Simulation summary

Fe4BeP in P-3m1 was studied in r2SCAN, where its net magnetization equals 1.7 μB per atom.

Within r2SCAN+rVV10, quasi-harmonic to first order, Cs2 F6 Ge1 in Fm3̄m, #225 is found to have an α_V/3 at 300 K (r2SCAN) of 42.5 ×10⁻⁶ K⁻¹ and a mode-averaged Grüneisen parameter at 300 K calculated with the r²SCAN functional of 1.45.

NiRuSbO6 in P-421m was studied in r2SCAN+U, where its largest local moment equals 1.67 μ_B, its magnetization equals 0.00 T, its Fermi-level spin polarization magnitude equals 0.0 % and its energetic preference for ferromagnetism over the lowest-lying alternative ordering equals -39 meV per magnetic atom.

Sc3Pd3GeAs2 in P-62m was studied in r2SCAN, where its net magnetization equals 0.0 μB per atom.

Within r2SCAN, Hf4NiCu in I422 is found to have a calculated density of 12.85 g/cc, an energy relative to competing phases of 46 meV/atom, a cohesive energy per atom of 5.86 eV per atom and a N(E_F) of 0.91 per eV per atom.

In1 Mo3 Se3 in P6₃/m, #176 was studied in r2SCAN, where its net magnetization equals 0.0 μB per atom.

Within r2SCAN, Be6 Fe6 Hf1 in C2/m, #12 is found to have a theoretical band gap of 0.0 eV.

rock-salt MnO was studied in r2SCAN+U+rVV10, where its calculated density equals 5.43 g/cc and its energy relative to competing phases equals -65 meV/atom. As measured, it has a density of 5.4 g/cm³ (298 K).

C4 K9 N11 in P1̄, #2 was studied in HSE06, where its theoretical band gap equals 4.0 eV.

Within r2SCAN with independent particles and HSE06's gap, where absorption reaches 1 per μm, Ca1 O6 Ta2 in Pmc2₁, #26 (gap: HSE06, wavelength: 589, thickness: 500) is found to have a photon energy at α = 1 × 10⁴ cm⁻¹ of 4.88 eV.

RbMn2RuO6 in C2/m was studied in r2SCAN, where its theoretical minimum direct band gap equals 0.22 eV.

Within r2SCAN, Ba2 O4 Ti1 in Cmcm, #63 is found to have a heat of formation of -3.2 eV per atom. In the lab, Ba2 O4 Ti1 (P21/c) shows a formation enthalpy of -2243 kJ/mol (298 K).

Ga1 Nd1 in Cmcm, #63 was studied in PBE, where its V/N equals 27 A^3/atom. In the lab, Ga1 Nd1 (Cmcm) shows a volume of 26.04 Å³/atom (diffraction).

F4 Hg1 Sr1 in I4₁/amd, #141 was studied in an optimally tuned hybrid with spin-orbit coupling, where its theoretical band gap equals 6.5 eV.

Cl3 Cs1 Mo1 in C2/c, #15 was studied in r2SCAN+U+rVV10, where its heat of formation equals -1.6 eV per atom.

Within r2SCAN, Cu2 Fe1 Ni1 O4 in P2/m, #10 (remark: the magnetic order is undecided) is found to have a largest local moment of 3.76 μ_B, a magnetization of 0.00 T, a Fermi-level spin polarization magnitude of 0.0 % and an energetic preference for ferromagnetism over the lowest-lying alternative ordering of -1 meV per magnetic atom.